Calculated properties

Compound & Symmetry & System & expt. & Functional & Remark & E$_{vac}$ − E$_{VBM}$ [eV] \\
\hline
CsI & - & (110)-oriented film, ca. 10 Å thick, outermost cesium exchanged for rubidium & - & HSE06 & - & 5.66 \\
rutile TiO$_2$(100) & P4$_2$/mnm, tetragonal & 11.6 Å thick film & TiO2 (P42/mnm): ionisation energy 8 eV ((110) face) & WC & - & 7.51 \\
ordered HfNCl$_{0.5}$Br$_{0.5}$ & R3m, rhombohedral & two-dimensional crystal, 3L & - & HSE03 & doubtful & 6.29 \\
Na4OBr2 & I4/mmm & (001) surface, 14.5 Å film & - & PBE & - & 4.21 \\
ilmenite-type LiNbO3 & R-3 & (10-11) surface, 4.3 Å film & - & HSE06@PBE & - & 8.30 \\
chalcopyrite AgGaS$_2$(110) & I$\bar{4}$2d, tetragonal & 12.0 Å thick film & - & rev-vdW-DF2 & - & 6.17 \\
θ-Al$_2$O$_3$(100) & C2/m, monoclinic & 17.4 Å thick film & - & PBE0@PBE & - & 8.60 \\
GeSiN2O & P21 & (001) surface, 14.4 Å film & - & WC & - & 6.43 \\
Al$_2$NP(11$\bar{2}$0) & P3m1, trigonal & 8.7 Å thick film & - & PBEsol+D3 & - & 5.00 \\
SnO & - & two-dimensional crystal & - & PBE+D3 & - & 5.28 \\
Sc$_2$GaN$_3$(100) & Cmc2$_1$, orthorhombic & 5.4 Å thick film & - & r²SCAN & - & 3.27 \\
ordered Mg$_{0.4}$Zn$_{0.6}$S(11$\bar{2}$0) & R3m, rhombohedral & 7.7 Å thick film & - & PBEsol & - & 6.16 \\